KMnVF6 (P312) by GGA-PBEsol => largest spin moment on one atom 4.418 μB
TaGe2 (I4/mmm) by RPA@r²SCAN => energy relative to the P6222 structure 53.09 meV/atom
orthorhombic Cd2Be3S3Se2 (#44) by PET-OMAD-S (machine-learned potential) => shear modulus (Hill average) 33.02 GPa, Young's modulus (Hill average) 85.97 GPa, Poisson's ratio (Hill average) 0.302, longitudinal speed of sound in a polycrystal 5.131 km/s, transverse speed of sound in a polycrystal 2.733 km/s, elastic Debye temperature 340.6 K
anticotunnite Mg2Si, at p = 4 GPa by r²SCAN => density of states within about 0.4 eV of the Fermi level 0.154 states/eV per atom
hexagonal Zr2SnP (#194) by LAK => density of states within about 0.2 eV of the Fermi level 0.657 states/eV per atom
MgCdSe2 (P4/mmm) by HSE12s => calculated band gap 0.5 eV
In2TiN3 (Cmmm) by WC => density of states within about 0.4 eV of the Fermi level 0.352 states/eV per atom
rhombohedral KAuC2N2 (#166) by WC => mean electron mass 0.81 electron masses
tetragonal SrPt2SiGe (#107) by DFT-LDA (remark: doubtful: it includes the strain energy of another functional's geometry) => energy of formation -0.8 eV per atom
monoclinic Ir2Sn2SeS (#7), ε_biax = +1.2% in the (010) plane by r²SCAN (remark: doubtful) => hole mass (harmonic mean over directions) 0.313 m_e
trigonal Ga2B2N3As (#156), at p = 4 GPa by DFT-LDA => volume 11 Å³ per atom
cubic MnPtSn (#216), lattice parameters set to UPtSn values by DFT-LDA => density of states within about 0.2 eV of the Fermi level 0.784 states/eV per atom, mean Fermi velocity 4.781 10⁵ m/s, spin polarisation near the Fermi level -32.68 %, largest spin moment on one atom 3.992 μB [measured: unstrained MnPtSn (cubic half-Heusler, F-43m): ordered moment 3.52 μB (for Mn, 2 K, powder neutron diffraction)]
rhombohedral VTi5Al2 (#166) by MACE-MPA-0 (machine-learned potential) => energy of formation -0.2 eV per atom
cubic Rh7Li (#225) by PET-OMat-S (machine-learned potential) => longitudinal speed of sound in a polycrystal 5.786 km/s, transverse speed of sound in a polycrystal 3.265 km/s, elastic Debye temperature 451.2 K
tetragonal Ti3TaCo4 (#123) by r²SCAN (remark: doubtful: it includes the strain energy of another functional's geometry) => energy of formation -0.2 eV per atom
orthorhombic HfNi5 (#65) by r²SCAN => calculated band gap 0.0 eV